Calculated properties

Task: estimate the DFT-r2SCAN result for Zr2TiGe3N8 (space group P21/m, No. 11).
Answer: volume 12.2 Å3/atom

Task: estimate the r2SCAN+rVV10 result for Rh3SbTe5 (space group Pnma, No. 62).
Answer: volume 23.5 Å3/atom

Q: What does DFT-r2SCAN give for SrSc2TiS6 (space group P-31m)?
A: The volume is 25.0 Å3/atom.

Q: What does r2SCAN+rVV10 give for NiBTe3 (space group P-3, No. 147) (non-spin-polarized)?
A: The volume is 22.4 Å3/atom.

Q: What does r2SCAN+U give for InVO3 (space group P2/c)?
A: The volume is 11.5 Å3/atom.

Task: estimate the DFT-r2SCAN result for Fe3N2S (space group Cmc21).
Answer: volume 13.1 Å3/atom

Task: estimate the DFT-r2SCAN result for silver cadmium aluminum oxide (Ag3Cd2Al3O8) (space group P-4, No. 81).
Answer: volume 13.5 Å3/atom

Q: What does r2SCAN+rVV10 give for ordered MgTe0.75S0.25 (space group Pmm2, No. 25)?
A: The volume is 30.3 Å3/atom.

Task: estimate the DFT-r2SCAN result for CuMnFeO4 (space group P4122).
Answer: volume 10.6 Å3/atom

Task: estimate the DFT-r2SCAN result for scandium nickel silicide (ScNi2Si2) (space group I4/mmm, No. 139).
Answer: volume 13.7 Å3/atom

Task: estimate the DFT-r2SCAN result for LiCoTe (space group P4/nmm).
Answer: volume 18.1 Å3/atom

Task: estimate the DFT-r2SCAN result for tantalum vanadium nitride (Ta2VN5) (space group C2/m, No. 12).
Answer: volume 12.1 Å3/atom

Q: What does r2SCAN+rVV10 give for ZrSi2S6 (space group C2/c, No. 15)?
A: The volume is 28.9 Å3/atom.

Task: estimate the DFT-r2SCAN result for potassium sodium manganese hydride (K2NaMnH6) (space group Fm-3m, No. 225).
Answer: volume 12.8 Å3/atom

Q: What does DFT-r2SCAN give for KNbF6 (space group Fm-3m)?
A: The volume is 23.6 Å3/atom.
In experiments on KNbF6 (P-4c2), the volume is 16.85 Å³/atom (diffraction).

Q: What does r2SCAN+U give for copper iron hafnium oxide (CuFeHf2O6) (space group Pc, No. 7)?
A: The volume is 11.9 Å3/atom.

Q: What does r2SCAN+D4 give for cadmium gallium bismuth selenide (CdGaBiSe) (space group P3m1, No. 156)?
A: The volume is 30.0 Å3/atom.

Q: What does r2SCAN+rVV10 give for ruthenium tungsten oxide (RuWO4) (space group P2/c, No. 13)?
A: The volume is 10.7 Å3/atom.

Task: estimate the DFT-r2SCAN result for strontium peroxide (space group C2, No. 5).
Answer: volume 15.0 Å3/atom
In the lab, SrO2 (I4/mmm) shows a volume of 13.76 Å³/atom (diffraction).

Q: What does DFT-r2SCAN give for the Y-Fe-Co compound YFeCo (space group Imma, No. 74)?
A: The volume is 16.1 Å3/atom.

Task: estimate the r2SCAN+U result for iron molybdenum oxide (Fe3MoO6) (space group Pna21, No. 33).
Answer: volume 11.2 Å3/atom

Task: estimate the r2SCAN+U+rVV10 result for CoInTeO5 (space group P1, No. 1).
Answer: volume 12.4 Å3/atom

Q: What does DFT-r2SCAN give for calcium tungsten indium arsenide (Ca3WInAs5) (space group P1, No. 1)?
A: The volume is 27.0 Å3/atom.

Q: What does DFT-HSE06 give for manganese ruthenium oxide (MnRu2O6) (space group P-31m, No. 162)?
A: The volume is 10.9 Å3/atom.